Calculated properties

SevenNet-l3i5 (machine-learned potential) predicts that ZrTi₂Cr₂N₅ (space group R3m, #160) has an atomic volume of 9.7 Å^3/atom. PBE+D3(BJ) predicts that CuSn2ZnO4 (space group P4/nmm) has an atomic volume of 14.6 Å^3/atom. DFT (PBEsol) gives NbSiC₂ (space group P6₃mc, #186) an atomic volume of 12.2 Å^3/atom. PET-OMAD-S (machine-learned potential) gives CdZn₂O₃ (space group Imm2, #44) an atomic volume of 13.1 Å^3/atom. PET-OMat-S+D3(BJ) (machine-learned potential) gives AgSbSe2 (space group P3m1) (at 6 GPa) an atomic volume of 25.6 Å^3/atom. PET-OMAD-S (machine-learned potential) gives wurtzite cadmium monosulfide (space group P6₃mc, #186) an atomic volume of 24.8 Å^3/atom. Experiment gives it a volume of 25.12 Å³/atom (diffraction). SevenNet-l3i5 (machine-learned potential) gives PtNi₃Ge₂Si₂ (space group Pm, #6) (biaxially strained by -0.75% in the (001) plane) an atomic volume of 13.7 Å^3/atom. MACE-MPA-0 (machine-learned potential) gives SrBaDySbO₆ (space group F4̄3m, #216) an atomic volume of 15.1 Å^3/atom.